Simulation summary

Formula	Space group	System	Method	Remark	Result	lab value
RbHgTlCl6	P312	Li_i^{0}, 27-site supercell	DD-PBE0	-	calculated widest gap near the Fermi level 3.007 eV; largest spin moment on one atom 0.110 μB	-
ScBi2InO6	R3	Cd substituting for Sc, 25% Cd	DSH	-	calculated widest gap near the Fermi level 2.527 eV; calculated gap between filled and empty levels 2.009 eV; net spin moment of the cell 1 μB; largest spin moment on one atom 0.230 μB	-
Ga5Al3P3As5	P3m1	-	DD-r2SCANH	-	calculated widest gap near the Fermi level 1.868 eV; calculated gap between filled and empty levels 1.868 eV	-
LuVO4	C2/c	Pt_Lu, site fraction 1/4	r2SCAN+D3(BJ)-ATM	doubtful	calculated widest gap near the Fermi level 0.864 eV	undoped LuVO4 (I41/amd): band gap 3.87 eV (luminescence excitation spectra)
Cd2HgTe3	P-4m2	-	M06-HF	-	calculated widest gap near the Fermi level 5.546 eV; calculated gap between filled and empty levels 5.546 eV	-
Al4GaP3As2	Cm	neutral Ga-on-P antisite (site 3 of 3), 30-atom cell	HSE06	-	calculated widest gap near the Fermi level 0.983 eV; calculated gap between filled and empty levels 0.000 eV	-
HgZn3S4	P-43m	-	optPBE-vdW	-	calculated widest gap near the Fermi level 1.299 eV; calculated gap between filled and empty levels 1.299 eV	-
CdHgZn2Se4	Pm	Ag_Hg, site fraction 1/4	MS-PBEl	-	calculated widest gap near the Fermi level 0.545 eV; calculated gap between filled and empty levels 0.000 eV	-
SnSb2Te4	R-3m	-	GW (G₀W₀@r2SCAN)	doubtful: the step to a band edge, which was taken from another method's bands, may not hold here	calculated widest gap near the Fermi level 0.396 eV; calculated gap between filled and empty levels 0.396 eV	-
AsSe2	C2/m	-	rVV10	-	calculated widest gap near the Fermi level 0.456 eV; calculated gap between filled and empty levels 0.456 eV	-
Zr4S7Se	P3m1	Ta_Zr (site 2 of 4), site fraction 1/12	r2SCAN+D3(BJ)	doubtful: the moment doesn't fit the electron count, so bands are partly filled on this k-mesh	calculated widest gap near the Fermi level 0.617 eV; calculated gap between filled and empty levels 0.000 eV	-
Ba3CaTe4	Cmmm	Cl_Te (next to 5 Ba and 1 Ca), site fraction 1/16	HSE06	-	calculated widest gap near the Fermi level 2.276 eV; calculated gap between filled and empty levels 0.000 eV	-
Gd2Sn2O7	Fd-3m	Se substituting for O (next to 4 Gd), 1 in 28	HSE06	-	calculated widest gap near the Fermi level 3.725 eV; calculated gap between filled and empty levels 3.725 eV; net spin moment of the cell 56 μB; largest spin moment on one atom 6.930 μB	undoped Gd2Sn2O7 (Fd-3m): band gap 4.9 eV (experimental value quoted from Pei et al.)
CaLa2SnO6	R-3	Nb_Sn, site fraction 1/4	HSE06	-	calculated widest gap near the Fermi level 3.373 eV; calculated gap between filled and empty levels 2.134 eV; net spin moment of the cell 1 μB; largest spin moment on one atom 0.655 μB	-
Sn3Ge2SiN8	R3m	-	HISS	-	calculated widest gap near the Fermi level 2.617 eV; calculated gap between filled and empty levels 2.617 eV	-
Cs2NaInH6	Fm-3m	V_Cs^{0}, 40-site supercell	RS-DDH	-	calculated widest gap near the Fermi level 1.979 eV; net spin moment of the cell 1 μB; largest spin moment on one atom 0.023 μB	-
CsScMo2O8	P-3m1	-	DD-RSH-CAM	-	calculated widest gap near the Fermi level 7.475 eV; calculated gap between filled and empty levels 7.475 eV	-
Cu4Ga3AlSe8	P1	-	HSE06	-	calculated widest gap near the Fermi level 1.567 eV; calculated gap between filled and empty levels 1.567 eV	-
BaWO4	C2/c	-	RS-DDH	-	calculated widest gap near the Fermi level 7.667 eV; calculated gap between filled and empty levels 7.667 eV	-
Cs2NiAs2	C2/c	Bi_As, site fraction 1/12	HSE12s	doubtful: the step to a band edge, which was taken from another method's bands, may not hold here	calculated widest gap near the Fermi level 1.776 eV; calculated gap between filled and empty levels 1.776 eV	-
rhombohedral KNbO3	R3m	Bi_Nb, site fraction 1/7	HSE06	-	calculated widest gap near the Fermi level 3.203 eV; calculated gap between filled and empty levels 3.203 eV	-
Pb3Hf2SnO9	P3m1	P_O (site 2 of 3), site fraction 1/18	r2SCAN	doubtful	calculated widest gap near the Fermi level 0.829 eV	-
Cd5ZnS3Te3	Cm	-	HSE06	-	calculated widest gap near the Fermi level 1.514 eV; calculated gap between filled and empty levels 1.514 eV	-
MgCd2STe2	P3m1	-	DD-RSH-CAM	-	calculated widest gap near the Fermi level 1.697 eV; calculated gap between filled and empty levels 1.697 eV	-
CsGdS2	P63/mmc	-	HSE06	-	calculated widest gap near the Fermi level 2.851 eV; calculated gap between filled and empty levels 2.851 eV; largest spin moment on one atom 6.864 μB	-
Sb6STe8	Cm	-	BEEF-vdW	-	calculated widest gap near the Fermi level 0.383 eV; calculated gap between filled and empty levels 0.383 eV	-
Ca2AlGeP	P-1	In_Al, site fraction 1/6	HSE06	-	calculated widest gap near the Fermi level 0.494 eV; calculated gap between filled and empty levels 0.494 eV	-
Cd6SnO8	Fm-3m	-	HSE06	-	calculated widest gap near the Fermi level 1.445 eV; calculated gap between filled and empty levels 1.445 eV	-
Na2PSe3	Cmce	-	r2SCANh	-	calculated widest gap near the Fermi level 2.813 eV; calculated gap between filled and empty levels 2.813 eV	-
BaCu2O2	I41/amd	-	r2SCAN0	-	calculated widest gap near the Fermi level 3.601 eV; calculated gap between filled and empty levels 3.601 eV	-
Ge2Bi2Te5	R3m	-	HISS	-	calculated widest gap near the Fermi level 0.519 eV; calculated gap between filled and empty levels 0.519 eV	-
Na2ZnSnTe4	I-4	-	PBEsol	-	calculated widest gap near the Fermi level 1.142 eV; calculated gap between filled and empty levels 1.142 eV	-